We ran DFT-PBEsol on Ga₄Pt₂MgSr [Amm2, orthorhombic] and found that its calculated energy gap is 0.00 eV.
We ran DFT-PBEsol on NiAg₂O₂ [R-3m, rhombohedral] and found that its calculated energy gap is 0.00 eV. Experiment gives NiAg2O2 (C2/m) a band gap of 0 eV (a metal, no gap).
We ran GW (G0W0@r²SCAN) on Pd₂K₄S₅O [Cm, monoclinic] and found that its calculated energy gap is 1.50 eV.
We ran DFT-HSE06 on SrLaAg2Ga2 [P-3m1] (+2.4% uniaxial strain along [11-20], other dimensions held) (remark: doubtful: it relaxed to a cell whose proportions differ from the given one's by over 8%) and found that its calculated energy gap is 0.00 eV.
We ran DFT-PBEsol on ZnCu₂GeTe₂S₂ [Fmm2, orthorhombic] and found that its calculated energy gap is 0.00 eV.
We ran DFT-HSE06 on BiPbPtO₆ [P312, trigonal] ((0001) in-plane biaxial strain of +2.4%, no out-of-plane cell relaxation) and found that its calculated energy gap is 0.00 eV.
When Sn₂Sc₆C [Fm-3m, cubic] is calculated with HSE12, the calculated energy gap is 0.00 eV.
When AlCuLa [Imm2, orthorhombic] is calculated with DFT-HSE06, the calculated energy gap is 0.00 eV.